Calculated properties

Ba2N(11-20) surface in No. 166, 9.9 Å thin film | r²SCAN | ⟨dNN⟩: 2.534 Å | film thickness measured between the outermost atomic centers: 8.323 Å | shortest nearest-neighbor distance: 2.457 Å
InCu3O2 in R-3m, (0001) surface, 9.7 Å film | GGA-PBEsol | average DOS within approximately ±0.2 eV of the Fermi level: 0.053 states/eV per atom
TaSiAs(100) surface in No. 129, 7.0 Å thin film | rVV10 | average DOS within approximately ±0.2 eV of the Fermi level: 0.626 states/eV per atom
cuprite (Cu2O), substitutional nitrogen impurity at the oxygen site (NO), 1/8 substitution | LDA | cell length a: 4.176 Å | mean dopant–neighbour distance over the 4 closest atoms: 1.775 Å | relative change in mean atomic volume: -0.383 %
ZrCl, substitutional sulfur impurity at the chlorine site (SCl) in a sheet, doped with 12.5% sulfur | GGA-PBEsol | distance between the outermost atomic planes: 5.824 Å | mean dopant–neighbour distance over the 3 closest atoms: 2.517 Å | per-atom area change ΔA/A0: 0.780 %
Mn2Al2PbGe in No. 99, substitutional molybdenum impurity at the manganese site (MoMn), doped with 12.5% molybdenum | LDA | average DOS within approximately ±0.4 eV of the Fermi level: 0.615 states/eV per atom | spin polarization ratio near the Fermi energy: -28.71 % | net μ_spin per cell: 13.95 Bohr magnetons | highest spin magnetic moment among all atomic sites: 1.992 Bohr magnetons
α-quartz SiO2(0001) surface in No. 154, 7.4 Å thin film | RPBE+D3 | electron affinity (EA): 4.66 eV [lab value: SiO2 (amorphous): electron affinity = 0.9 eV (298 K)]
NaLiGa2Te4 in I-4, (100) surface, 6.8 Å film | HSE06@PBE | E_vac − E_VBM: 5.56 eV
RuAl, slab model of the (110) surface, roughly 11 Å in thickness, outermost Al sites occupied by Ta | GGA-PBE | ⟨dNN⟩: 2.595 Å | distance between the outermost atomic planes: 8.673 Å | nearest-neighbour separation between a substitutional atom and the host film: 2.602 Å
ordered Hf0.25Ti0.75O2 in No. 65, substitutional nitrogen impurity at the oxygen site (NO) (site 2 of 3), doped with 6.25% nitrogen | GGA-PBE | net μ_spin per cell: 1 Bohr magnetons | highest spin magnetic moment among all atomic sites: 0.451 Bohr magnetons
Sb2SeTe2 in No. 160, two-dimensional (2D) nanosheet, 1L | PBE+D3(BJ) | calculated band gap: 0.86 eV [lab value: bulk Sb2SeTe2 (alloy, R-3m): band gap = 0.24 eV (300 K, infrared transmission)]
ordered In0.5Ga0.25Al0.25P in No. 8 | GGA-PBEsol | average distance from P to its 4 nearest neighbors: 2.454 Å
L12 Fe3Ge(111) surface, 6.2 Å thin film | GGA-PBEsol | work function: 4.84 eV
CoFe in No. 65 | GGA-PBE | magnetic moment per atom: 2.13 μ_B/atom [lab value: CoFe (CsCl type (B2), Pm-3m): saturation moment per atom = 2.35 μB (atomically ordered)]
Na3PS4 in I-43m, (001) surface, 17.3 Å film | HSE06@PBE | calculated band gap: 3.45 eV [lab value: bulk Na3PS4 (P-421c): band gap = 4.05 eV (powder, UV-vis diffuse reflectance)]
alpha-CdSO4 in Pmn21, (100) surface, 13.2 Å film | HSE | electron affinity (EA): 4.27 eV